Computed values

At the DFT (PBEsol) level, LiNbIrIn (F-43m, no. 216) shows a second-order elastic constant C44 of 103.9 GPa, a ν (Hill average) of 0.305, a longitudinal wave velocity of the polycrystalline aggregate of 5.010 km s⁻¹, a transverse acoustic velocity vT in polycrystalline form of 2.654 km s⁻¹ and a Debye temperature from elastic constants of 353.8 K.
According to vdW-DF-cx, ZrSi2 (Cmcm) (+2% biaxial strain in the (010) plane, other dimensions held) has a density of states within about 0.2 eV of the Fermi energy of 0.265 states/eV per atom.
At the WC level, Pd7In (I4/mmm, no. 139) (-1.5% uniaxial strain along [001]) shows a density of states within about 0.2 eV of the Fermi energy of 1.280 states/eV per atom.
At the HSEsol level, Cs2TiF2Cl4 (C2/m, no. 12) shows a calculated energy band gap of 3.51 eV.
At the HSE06 hybrid DFT level, Mg2Sn2PAs3 (Cc, no. 9) shows a calculated energy band gap of 0.25 eV.
According to SOGGA, PuS (Pm-3m) has a V/N of 18.5 A^3/atom. In experiments on PuS (Fm-3m), the volume is 21.21 Å³/atom (diffraction).
At the r2SCAN meta-GGA level, Cs4HgP2 (R-3m, no. 166) shows a ΔHf of -0.48 eV/atom.
According to DFT (PBEsol), Sc3ZrPd2 (P4/mmm) has a second-order elastic constant C33 of 116.1 GPa, a second-order elastic constant C44 of 51.94 GPa, a ν (Hill average) of 0.324, a longitudinal wave velocity of the polycrystalline aggregate of 4.873 km s⁻¹, a transverse acoustic velocity vT in polycrystalline form of 2.487 km s⁻¹ and a Debye temperature from elastic constants of 310.4 K.
At the PET-OMat-S (machine-learned potential) level, Nb4TiC5 (R-3m, no. 166) shows a V/N of 11.2 A^3/atom.
According to HISS, Gd3Co2Zn (P4/mmm, no. 123) has a V/N of 22.6 A^3/atom.
At the DFT (PBEsol) level, Sc3VHf3N8 (R-3m) shows a density of states within about 0.4 eV of the Fermi energy of 0.328 states/eV per atom.
According to DFT-LDA, LiSb3O8 (C2/m, no. 12) (remark: doubtful) has a mh* (harmonic average over directions) of 1.669 mₑ.
According to r2SCAN meta-GGA, CaCd2S3 (C2/m, no. 12) (on the lattice of CaMg2S3) has a mh* (harmonic average over directions) of 0.467 mₑ, a G_VRH of 44.63 GPa, an E_Hill of 117.6 GPa, a ν (Hill average) of 0.318 and a longitudinal wave velocity of the polycrystalline aggregate of 5.697 km s⁻¹.
According to DFT (PBEsol), SiO2 (P6322, no. 182) (-1.6% uniaxial strain along [0001]) has a mh* (harmonic average over directions) of 1.629 mₑ, an energy relative to the unstrained structure of 2.926 meV/atom and a uniaxial stress (tension positive) of -3.420 GPa.
According to r2SCAN meta-GGA, Ti3W5 (Im-3m, no. 229) has a density of states within about 0.2 eV of the Fermi energy of 1.268 states/eV per atom.
According to r2SCAN meta-GGA, L12 ScIr3 (Pm-3m, no. 221) has a V/N of 15.0 A^3/atom.